1. cesium hexafluorosilicate (Cs2SiF6) (Fm-3m, no. 225), (110) surface, 9.4 Å film: PBEsol calculated bandgap energy 6.5 eV
2. O6SnSr2Ti (P4/mmm, no. 123): HSE06 calculated bandgap energy 4.4 eV
3. I4PbSn (P2/m, no. 10): GLLB-SC calculated bandgap energy 3.1 eV
4. OsSbS (P21/c), (001) surface, 5.8 Å film: HSE06 calculated bandgap energy 0.0 eV [observed: bulk OsSbS (P21/c): band gap 1.2 eV (powder, 300 K, handbook value)]
5. monoclinic nickel tungstate: LAK calculated bandgap energy 2.0 eV [observed: band gap 2.97 eV (wolframite)]
6. Sn3GeTeSe3 (Cm): WC calculated bandgap energy 0.0 eV
7. NiPdSi2 (Pmc2_1, no. 26), (010) surface, 11.7 Å film: r2SCAN calculated bandgap energy 0.0 eV
8. KNaNbO6Ta (Pmmm, no. 47): HSE06 calculated bandgap energy 3.2 eV
9. rhombohedral K2O3Sn2: PBE+D3(BJ) calculated bandgap energy 1.1 eV
10. Hf2SSe3 (Pm, no. 6), nanosheet, 1 layer: PBE0@PBE calculated bandgap energy 2.1 eV [observed: bulk Hf2SSe3 (alloy, P-3m1): band gap 1.35 eV (300 K, optical absorption edge)]
11. CuPt-ordered GaInP2 (R3m, no. 160), (11-20) surface, 8.0 Å film: LDA calculated bandgap energy 1.3 eV [observed: bulk GaInP2 (CuPt-ordered, R3m): band gap 1.8 eV (298 K, approximate, spontaneously ordered sample)]
12. LaNi2P2 (I4/mmm, no. 139), (100) surface, 5.9 Å film: PBEsol calculated bandgap energy 0.0 eV [observed: bulk LaNi2P2 (I4/mmm): band gap 0 eV (a metal, no gap)]
13. Mo2S3Se (C2/m, no. 12): PBE0@PBE calculated bandgap energy 1.8 eV [observed: Mo2S3Se (alloy, P63/mmc): optical gap 1.79 eV (1 layer, photoluminescence)]
14. tetragonal tungsten trioxide (P4/ncc, no. 130), (100) surface, 13.4 Å film: PBE calculated bandgap energy 1.0 eV [observed: bulk WO3 (phase not stated): band gap 2.7 eV (indirect, approximate)]
15. thortveitite (scandium disilicate) (C2/m, no. 12), (110) surface, 15.4 Å film: LDA calculated bandgap energy 3.8 eV
16. Sn2Ge3Se2Te3 (Cm), (010) surface, 4.2 Å film: PBEsol calculated bandgap energy 0.5 eV